First-principles data

Task: estimate the PBEsol+D3(BJ) result for As2OSe2 (space group #4) (remark: doubtful: this method may have relaxed the cell to another structure than the given one).
Answer: mean atomic volume 19.3 Å³ per atom

Task: estimate the HSE06 result for Na3Li5S4 (space group Pm).
Answer: mean atomic volume 17.9 Å³ per atom

Task: estimate the HISS result for magnesium cadmium mercury telluride (MgCd2HgTe4) (space group #111).
Answer: mean atomic volume 34.4 Å³ per atom

Experiment gives CoB (Pnma) a volume of 7.86 Å³/atom (diffraction).
Task: estimate the PET-OMat-S (machine-learned potential) result for cobalt boride (CoB) (space group #63).
Answer: mean atomic volume 7.8 Å³ per atom

Q: What does LDA give for the Zr-Ag-Zn compound ZrAgZn2 (space group #225)?
A: The mean atomic volume is 15.7 Å³ per atom.

Task: estimate the AM05 result for NbP2 (space group C2/m) (+1.2% uniaxial strain along [010]).
Answer: mean atomic volume 15.6 Å³ per atom

Task: estimate the PET-MAD-S 1.6 (machine-learned potential) result for CdBiP (space group C2).
Answer: mean atomic volume 28.3 Å³ per atom

Q: What does PBEsol give for strontium hafnium oxide (Sr2HfO4) (space group #55) (biaxial ε∥ = +1.5%, (001) plane)?
A: The mean atomic volume is 14.9 Å³ per atom.

Q: What does MACE-MPA-0 (machine-learned potential) give for the Au-Li-Ag compound Au6LiAg (space group #65) (ε_[010] = -0.75%, uniaxial)?
A: The mean atomic volume is 17.6 Å³ per atom.

Task: estimate the HSE06 result for Cd5SeTe4 (space group #160) (biaxial ε∥ = -2%, (0001) plane).
Answer: mean atomic volume 33.2 Å³ per atom

Q: What does PBEsol give for BaSrTe2 (space group R-3m) (+1.5% uniaxial strain along [11-20])?
A: The mean atomic volume is 39.1 Å³ per atom.

Q: What does r2SCANh give for MgZn4SeTe4 (space group R3m)?
A: The mean atomic volume is 28.3 Å³ per atom.

Q: What does PBEsol give for BaLaS2F (space group #129) (biaxial ε∥ = -1%, (100) plane)?
A: The mean atomic volume is 24.8 Å³ per atom.

Q: What does PBEsol give for LiScAlBiO6 (space group #146)?
A: The mean atomic volume is 11.0 Å³ per atom.

Q: What does EAM (force field) give for the W-Co-Al compound W2Co3Al (space group #65)?
A: The mean atomic volume is 13.7 Å³ per atom.

Q: What does HSE06 give for NbVBr6 (space group I4/mmm)?
A: The mean atomic volume is 35.3 Å³ per atom.